Ge2HfNbO6 [P4/mmm] / DFT (LDA) / electronic density of states near the Fermi level (within about 0.2 eV): 0.360 states/eV per atom
SnCdO2 [P21/m] / PBE+D3(BJ) / me*: 0.42 m_0
Ta2O5 [Pmm2] / mBJ / computed smallest valence-to-conduction band gap at the same k-point: 3.908 eV; vs lab value: Ta2O5 (Amm2): band gap 4.0 eV (powder, diffuse reflectance)
LaScGa2O6 [P4/mmm] / DFT-PBE / ρ: 6.095 g/cm³ / nearest-neighbor distance averaged over all atoms: 2.069 Å / unit-cell edge length a: 3.854 Å / c: 7.690 Å / avg. NN distance at the Sc site (12 neighbors): 2.685 Å
Ge, two-dimensional crystal / DFT-r2SCAN / electronic density of states near the Fermi level (within about 0.2 eV): 0.092 states/eV per atom
SiGe [R-3m], uniaxial [11-20] strain of +3% / GFN1-xTB (tight binding) / volume per atom: 23 Å³/atom
Fe5Co3Mn2 [P4/mmm] / PET-OMat-S (machine-learned potential) / C44: 119.3 GPa / ν (Hill average): 0.308 / polycrystalline longitudinal sound velocity: 6.087 km/s / isotropic aggregate VS: 3.208 km/s / θD from the mean sound velocity: 475.5 K
WCrGe2Si2 [Amm2], biaxially strained by +2% in the (001) plane / DFT-PBE / strain energy per atom: 13.02 meV/atom / direction-averaged in-plane stress σip (positive for tension): 7.409 GPa
GeSn3S5Se3 [Pm] / MACE-MPA-0+D3(BJ) (machine-learned potential) / E_f: -0.4 eV per atom
Ga3SbAs2 [P3m1] / AM05 / computed electronic band gap: 0.0 eV
double perovskite Cs2AgInF6 [Fm-3m], -3% uniaxial strain along [001] / GLLB-SC / me*: 0.50 m_0
Mg3ZnO4 [P4/mmm], uniaxial [001] strain of -3.6% / HSE06@PBE / computed electronic band gap: 4.6 eV